At the PBEsol level, the (010) surface of AlTaO4 (space group Pbcn) (16.9 Å film) shows an ionization potential of 7.11 eV.
At the PET-MAD-S 1.6+D3(BJ) (machine-learned potential) level, rhombohedral AlBN$_2$ (space group No. 160) shows a volume of 8.1 Å³/atom.
At the HSEsol level, the (110) surface plane of zinc-blende SiGe (film thickness: 5.9 Å, termination: H) shows an ionization potential of 5.14 eV.
At the PBE level, Cr substituting for Fe (next to 4 Fe and 8 Ni) in MnFe3Ni4 (space group I4/mmm) (8.33% Cr) (remark: doubtful) shows a density of states within about 0.4 eV of the Fermi level of 0.960 states/eV per atom, a spin polarisation near the Fermi level of -20.76 %, a net spin moment of the cell of 45.53 μB and a largest spin moment on one atom of 2.873 μB.
At the r2SCAN level, a Ta$_{Nb}$ center in a sheet of NbWS$_2$Te$_2$ (25% Ta doping) shows a height between the outermost atoms of 3.379 Å, a mean distance from the doped site to its 6 nearest neighbours of 2.619 Å and a change in area per atom of -0.175 %.
At the PBE level, the (0001) surface plane of A7 Sb (7.4 Å thick film) (remark: doubtful) shows a density of states within about 0.2 eV of the Fermi level of 0.097 states/eV per atom.
According to MACE-MPA-0 (machine-learned potential), cubic Cd$_4$Se$_3$S (space group No. 215) has a shear modulus (Hill average) of 13.13 GPa, a Young's modulus (Hill average) of 35.63 GPa, an energy of mixing from CdSe and CdS in the F-43m structure of 3.127 meV/atom, a Poisson's ratio (Hill average) of 0.356, a longitudinal speed of sound in a polycrystal of 3.396 km/s and a transverse speed of sound in a polycrystal of 1.604 km/s.
According to LDA, the (100) surface plane of monoclinic ZrTa$_2$Ga$_9$ (space group No. 12) (6.9 Å thick film) has a density of states within about 0.2 eV of the Fermi level of 0.625 states/eV per atom.
At the r2SCAN level, the (11-20) surface of Al2PAs (space group R3m) (3.9 Å film) shows a surface energy of 0.75 J/m2.
At the PBE level, a (110)-oriented film of CoAl (≈10 Å thick, Al → Ti substitution at the outermost Al sites) shows a mean distance to the nearest neighbour of 2.450 Å, a height between the outermost atoms of 8.385 Å and a distance from a replaced site to the nearest atom of the rest of the film of 2.479 Å.
At the PBEsol level, a two-dimensional crystal of tetragonal CuSnO$_2$ (space group No. 99) (1-layer slab) (remark: doubtful: it includes the strain energy of another functional's geometry) shows a formation energy of -0.79 eV/atom.
At the PBEsol level, rhombohedral LiNbF$_6$ (space group No. 148) shows a theoretical widest gap near the Fermi level of 5.432 eV and a theoretical gap between filled and empty levels of 5.432 eV.
At the PBE level, a N$_{O}$ center (site 5 of 6) in tetragonal W$_3$MoO$_{12}$ (space group No. 99) (8.33% N doping) shows a net spin moment of the cell of 0.977 μB and a largest spin moment on one atom of 0.463 μB.
At the PBE level, the (100) surface plane of tetragonal SnGeO$_4$ (space group No. 113) (9.3 Å thick film) shows a theoretical smallest direct gap of 1.435 eV.
According to r2SCAN, a neutral V$_{O}$ center (site 4 of 4) in tetragonal Ba$_3$HfPb$_2$O$_9$ (space group No. 123) (30 atoms per supercell) has a mean outward shift of the defect site's first shell of neighbours of 0.151 Å and a largest shift of a host atom of 0.583 Å.
According to PBEsol, trigonal Hg$_3$Zn$_3$Te$_5$Se (space group No. 157) has a density of 6.944 g/cm³, a mean distance to the nearest neighbour of 2.631 Å, a lattice constant a of 7.589 Å, a lattice constant c of 7.264 Å, a mean distance from Se to its 4 nearest neighbours of 2.547 Å and a mean distance from Te to its 4 nearest neighbours of 2.734 Å.
At the r²SCAN+rVV10 level, a Br$_{S}$ center (site 4 of 4) in 6R-TaS$_2$ (1 of 16 replaced) shows a substitution energy of -0.19 eV.
At the r2SCAN level, the (001) surface plane of MnP-type RuAs (6.3 Å thick film) shows a density of states within about 0.2 eV of the Fermi level of 0.701 states/eV per atom.
According to r²SCAN+rVV10, Sn substituting for Sb in GaGe2SbTe5 (space group P3m1) (1 in 4) has a density of states within about 0.4 eV of the Fermi level of 0.323 states/eV per atom.
According to LDA, a neutral Rh-on-Pt antisite in RhPtO4 (space group Cmmm) (24-atom cell, from the pure elements) (remark: doubtful: it includes the strain energy of another functional's geometry) has a formation energy of -1.15 eV.
According to PBE, triclinic HfTiV$_2$O$_8$ (space group No. 1) (remark: doubtful: it includes the strain energy of another functional's geometry) has a formation energy of -2.83 eV/atom.
According to LDA, cubic Au (space group No. 229) (remark: doubtful) has a density of states within about 0.2 eV of the Fermi level of 0.275 states/eV per atom.
According to MACE-MPA-0 (machine-learned potential), Ti substituting for Ta in Ta3Sn (space group Pm-3n) (1 in 24) has a substitution energy of -0.42 eV.
At the B3LYP level, Rb2Pd3Se4 (space group Fddd) shows a theoretical widest gap near the Fermi level of 2.232 eV and a theoretical gap between filled and empty levels of 2.232 eV.
According to HSE03, the (010) surface plane of monoclinic Ge$_2$STe (space group No. 8) (6.0 Å thick film) has an ionization potential of 5.26 eV.
At the PBEsol level, cubic Cu$_4$OS (space group No. 215) shows a theoretical band gap of 1.07 eV.
At the LDA level, monoclinic TaMoS$_2$Te$_2$ (space group No. 8) shows a theoretical band gap of 0.00 eV.
At the PBE level, the (100) surface of Hf4N3 (space group I4/mmm) (6.8 Å film) shows a work function of 2.80 eV.
According to PBEsol, monoclinic Pt$_2$STe (space group No. 11) has a density of states within about 0.2 eV of the Fermi level of 0.461 states/eV per atom.
In experiments on Bi2Te3 (R-3m), the ionisation energy is 5.3 eV (photoemission threshold). According to PBE+D3(BJ), a two-dimensional crystal of rhombohedral Bi$_2$Te$_3$ (space group No. 166) (3-layer-thick film) has an ionization potential of 4.93 eV.
At the PET-OMat-S (machine-learned potential) level, trigonal CuZnS$_2$ (space group No. 156) shows a bulk modulus of 74 GPa.
Measurements on ZnS (F-43m) find a formation enthalpy of -206.1 kJ/mol. At the LDA level, zinc-blende ZnS (space group F-43m) (remark: doubtful: it includes the strain energy of another functional's geometry) shows a formation energy of -0.88 eV/atom.